{"compound": "AlBIn2Sb4", "space_group": "P1, no. 1", "method": "GGA-PBE", "near-Fermi-level density of states (DOS, window half-width ≈ 0.4 eV) [states/eV per atom]": 0.099}
{"compound": "MoO6SnSr", "space_group": "P312, no. 149", "system": "(11-20) facet, 10.7-Å-thick slab", "method": "GGA-PBE", "calculated lowest direct band-gap energy E_dir [eV]": 1.590}
{"compound": "ordered AlP0.5Sb0.5", "space_group": "R3m, no. 160", "system": "(11-20) facet, 8.2-Å-thick slab", "method": "WC", "remark": "doubtful: it includes the strain energy of another functional's geometry", "surface energy γ [J/m2]": 0.6}
{"compound": "Bi2MnSe2Te2", "space_group": "P1, no. 1", "system": "S dopant on a Se site (next to 3 Bi), substitution level 1/8", "method": "r2SCAN+rVV10", "remark": "doubtful: it includes the strain energy of another functional's geometry", "substitution energy [eV]": -0.1}
{"compound": "CGePbSn", "space_group": "R3m, no. 160", "method": "PET-MAD-S 1.6 (machine-learned potential)", "volume per atom [Å³/atom]": 23}
{"compound": "WMoSTe3", "space_group": "Cm", "system": "sheet, 3 layers", "method": "PBE+D3(BJ)", "cleaving energy [J/m2]": 0.6}
{"compound": "MoNbS6W", "space_group": "Cm, no. 8", "system": "isolated sheet, number of layers: 1", "method": "LDA", "near-Fermi-level density of states (DOS, window half-width ≈ 0.2 eV) [states/eV per atom]": 0.386}
{"compound": "H2Li2O5Se", "space_group": "P21, no. 4", "method": "GGA-PBEsol", "lattice parameter a [angstrom]": 5.624, "lattice parameter b [angstrom]": 4.941, "lattice parameter c [angstrom]": 8.448, "lattice parameter β (conventional cell) [°]": 106.9, "measured": "a = 5.58, b = 5.028, c = 8.452 Å (diffraction, on the paper's own axes)"}
{"compound": "ordered Sn0.125Si0.875C", "space_group": "F-43m, no. 216", "system": "As dopant on a C site (next to 4 Si), 3.12% As doping", "method": "r²SCAN", "calculated widest band gap in the vicinity of the Fermi level [eV]": 1.443, "calculated occupied-unoccupied gap [eV]": 0.000}
{"compound": "epsilon-InSe", "method": "PBE+D3(BJ)", "direction-averaged hole mass m_h (harmonic mean) [m_e]": 0.107, "measured": "InSe (hexagonal): hole mass 0.5 m_e (in the basal plane)"}
{"compound": "CuO4Sr2", "space_group": "I4/mmm, no. 139", "method": "AM05", "remark": "doubtful", "near-Fermi-level density of states (DOS, window half-width ≈ 0.4 eV) [states/eV per atom]": 0.465}
{"compound": "AlI2Pd5", "system": "isolated sheet", "method": "r²SCAN", "workfunction [eV]": 4.6}
{"compound": "ordered InSe0.5S0.5", "space_group": "R3m, no. 160", "method": "HSE06@PBE", "calculated E_gap [eV]": 1.0}
{"compound": "NiPt", "space_group": "R-3m, no. 166", "system": "(11-20) facet, 8.1-Å-thick slab", "method": "MACE-MPA-0 (machine-learned potential)", "surface energy γ [J/m2]": 2.0}
{"compound": "Br3CaCs", "space_group": "P63/mmc, no. 194", "system": "(10-10) facet, 6.7-Å-thick slab", "method": "GGA-PBEsol", "ionisation energy [eV]": 6.1}
{"compound": "Cu3Ni", "space_group": "Pm-3m, no. 221", "method": "GGA-PBE", "isotropically averaged Drude plasma energy [eV]": 5.949, "product of resistivity and electron mean free path, averaged over directions [10⁻¹⁶ Ω m²]": 8.028, "mixing energy relative to Ni and Cu in the Fm-3m structure [meV atom⁻¹]": 12.04}
{"compound": "SnGe2STe2", "space_group": "Cm", "method": "WC", "remark": "doubtful: it includes the strain energy of another functional's geometry", "heat of formation [eV per atom]": -0.2}
{"compound": "CN2V3", "space_group": "P-3m1, no. 164", "method": "GGA-PBE", "calculated E_gap [eV]": 0.0}
{"compound": "B20 AlPt", "method": "GGA-PBE", "remark": "doubtful: it includes the strain energy of another functional's geometry", "heat of formation [eV per atom]": -1.0, "measured": "formation enthalpy -199.9 kJ/mol (quoted from the de Boer and Pretorius compilations)"}
{"compound": "NaCl-type SeSn", "system": "Sb dopant on a Sn site, substitution level 1/16", "method": "GGA-PBEsol", "substitution energy [eV]": 0.8}
{"compound": "CdMgO4Zn2", "space_group": "Cm, no. 8", "method": "GGA-PBEsol", "remark": "without LO-TO splitting", "highest optical phonon frequency at Γ [cm^-1]": 527}
{"compound": "CoIrSi2Y", "space_group": "I-4m2, no. 119", "system": "(100) facet, 6.0-Å-thick slab", "method": "GGA-PBE", "surface energy γ [J/m2]": 2.1}
{"compound": "Ta2W3Mo", "space_group": "Cmm2", "method": "GGA-PBEsol", "near-Fermi-level density of states (DOS, window half-width ≈ 0.4 eV) [states/eV per atom]": 0.554}
{"compound": "AgLiS", "space_group": "F-43m, no. 216", "method": "SevenNet-0 (machine-learned potential)", "volume per atom [Å³/atom]": 18}